crystal; space group; functional; result; lab value
X2-Y₂SiO₅; C2/c; r²SCAN+D3; static dielectric constant κ 11.1; static permittivity = 10.96 (middle principal value, infrared generalized ellipsometry)
γ-CuI; F-43m; BEEF-vdW; cell parameter a 6.166 Å; a = 6.058 Å (γ, zinc blende, 298 K)